{"compound": "HT-clinoenstatite MgSiO3", "method": "DFT-r2SCAN", "electronic dielectric constant": 2.68, "frequency of the lowest Γ-point optical mode [1/cm]": 118, "frequency of the highest optical mode at the Γ point (LO–TO splitting included) [1/cm]": 1147, "mean polar phonon frequency [1/cm]": 362, "measured": "MgSiO3 (Pbca): electronic permittivity 2.69 (along b, 60 K, polarised infrared reflectance)"}
{"compound": "trigonal Hf3Co2Ru", "space_group": "P-3m1", "method": "DFT-r2SCAN", "V/N [Å³ per atom]": 16}